First-principles data

In the lab, SiC (R3m) at ambient pressure shows a volume of 10.36 Å³/atom (diffraction). When SiC [Cmmm, orthorhombic] (at 4 GPa) is calculated with GFN1-xTB (tight binding), the cell volume per atom is 14.8 Å3/atom.
We ran HSEsol on MgCd3SeTe3 [P3m1, trigonal] (+0.75% uniaxial strain along [11-20]) and found that its cell volume per atom is 32.3 Å3/atom.
When SrAg6F8 [R-3, rhombohedral] (+3% uniaxial strain along [1-100]) is calculated with DFT-PBEsol (remark: doubtful), the total (electronic + ionic) dielectric constant is 12.5.
When Mg2SeI2 [P-3m1, trigonal] (on the lattice of Mg2SeBr2) is calculated with rev-vdW-DF2, the calculated bandgap energy is 2.22 eV.
When SrCaO4 [C2] (+3% biaxial strain in the (001) plane) is calculated with PET-OMat-S (machine-learned potential), the E_strained − E_unstrained is 9.907 meV atom⁻¹ and the mean biaxial stress (tension positive) is 3.571 GPa.
We ran DFT-PBEsol on Hf4NiGa [I422] and found that its ρ_0 × λ (∥ c) is 9.269 10⁻¹⁶ Ω m², its Poisson's ratio (Hill) is 0.399, its aggregate compressional wave velocity V_P is 3.655 km s⁻¹, its polycrystalline transverse sound velocity is 1.501 km s⁻¹ and its Debye temperature from elastic constants is 192.5 K.
When TlErTe2 [R-3m] is calculated with HISS (remark: not the ground state; doubtful: the run may have ended in a false, metastable or unconverged electronic or spin state), the magnetic moment is 0.67 Bohr magnetons per atom.
We ran DFT-HSE06 on K4PdP2S8 [P-1, triclinic] and found that its calculated bandgap energy is 2.92 eV.
When Al5P3Sb2 [I-4m2, tetragonal] is calculated with PET-OMAD-S (machine-learned potential), the formation enthalpy is -0.33 eV/atom.
We ran mBEEF on Y2AgF8 [C2/m, monoclinic] (remark: doubtful: it includes the strain energy of another functional's geometry) and found that its formation enthalpy is -3.54 eV/atom.
We ran N12 on CrNiSe2 [P-31m, trigonal] (remark: not the ground state) and found that its density of states within about 0.4 eV of the Fermi energy is 0.758 states/eV per atom, its spin polarization near E_F is -2.94 % and its maximum atom-resolved spin moment is 2.529 Bohr magnetons.
When In2PSb [R3m, rhombohedral] is calculated with DFT-HSE06, the cell volume per atom is 30.2 Å3/atom.
We ran HSEsol on TiV4W [F-43m, cubic] (+1% biaxial strain in the (001) plane) (remark: doubtful: the cells may differ in a second way, such as a distortion that only some of them made, so their differences needn't come from the stated change) and found that its density of states within about 0.2 eV of the Fermi energy is 0.735 states/eV per atom, its E_strained − E_unstrained is -4.062 meV atom⁻¹ and its mean biaxial stress (tension positive) is 0.161 GPa.
We ran DFT (LDA) on NbOsAs [F-43m] (remark: doubtful: the gap is so narrow that the bands may be crossed or inverted) and found that its calculated bandgap energy is 0.09 eV.
We ran DFT-r2SCAN on ScZrSi2Bi2 [P4mm, tetragonal] and found that its density of states within about 0.2 eV of the Fermi energy is 0.422 states/eV per atom.
We ran PET-OMAD-S (machine-learned potential) on ZnZrF6 [R-3, rhombohedral] and found that its cell volume per atom is 16.0 Å3/atom.
When Mg2AgInSe4 [I-42m] is calculated with LAK, the conduction-band effective mass is 0.19 m_0.
When VMnIrNi [Pmmm, orthorhombic] (+2% uniaxial strain along [100]) is calculated with r2SCAN+rVV10 (remark: doubtful), the calculated bandgap energy is 0.00 eV.
We ran PET-OMat-S (machine-learned potential) on NaBaSb [P4/nmm, tetragonal] and found that its VRH shear modulus G is 16.19 GPa, its VRH Young's modulus is 39.98 GPa, its c11 is 50.29 GPa, its c12 is 11.73 GPa, its c13 is 16.70 GPa and its c33 is 36.31 GPa.
We ran rVV10 on NbO2F [Cc, monoclinic] and found that its cell volume per atom is 14.6 Å3/atom.
In the lab, Ti3Pt (Pm-3n) shows a volume of 15.91 Å³/atom (diffraction). When Ti3Pt [Pm-3n, cubic] is calculated with MS2, the cell volume per atom is 15.7 Å3/atom.
When Ta5W [Cmmm] is calculated with DFT (LDA), the density of states within about 0.4 eV of the Fermi energy is 1.124 states/eV per atom.
When BaPO3 [R3m, rhombohedral] is calculated with DFT-r2SCAN, the cell volume per atom is 25.2 Å3/atom.
When Ru7Ir [Cmm2, orthorhombic] is calculated with DFT-HSE06 (remark: doubtful: it includes the strain energy of another functional's geometry), the formation enthalpy is -0.02 eV/atom.
We ran DFT-r2SCAN on Sc4MgZn3Sn4 [Imm2] (remark: without LO-TO splitting) and found that its maximum zone-center phonon frequency (no LO-TO splitting) is 319 1/cm.
When MnCo3Al2 [P4/mmm] is calculated with DFT-PBEsol, the cell volume per atom is 11.2 Å3/atom.
We ran SCAN on HfZrPt2Ga4 [Amm2] and found that its calculated bandgap energy is 0.00 eV.
We ran SevenNet-l3i5 (machine-learned potential) on W3Mn [Fm-3m, cubic] and found that its VRH shear modulus G is 55.26 GPa, its VRH Young's modulus is 154.7 GPa, its c11 is 266.7 GPa, its c12 is 252.6 GPa, its c44 is 152.0 GPa and its Poisson's ratio (Hill) is 0.400.
We ran DFT-r2SCAN on Ba3MoO6 [C2/m, monoclinic] (+0.75% biaxial strain in the (001) plane) and found that its E_strained − E_unstrained is 0.634 meV atom⁻¹ and its mean biaxial stress (tension positive) is 0.791 GPa.
When B2 RuAl [Pm-3m] (-4.5% uniaxial strain along [111]) is calculated with DFT-PBEsol (remark: without LO-TO splitting), the maximum zone-center phonon frequency (no LO-TO splitting) is 396 1/cm.
We ran PET-OMAD-S (machine-learned potential) on Sr2Ca2Ru4SiGe3 [I4mm, tetragonal] and found that its bulk elastic modulus is 54 GPa.
When MgZn5S4Se2 [P3m1, trigonal] (-1% biaxial strain in the (0001) plane) is calculated with DFT-PBEsol, the E_strained − E_unstrained is 1.796 meV atom⁻¹ and the mean biaxial stress (tension positive) is -1.404 GPa.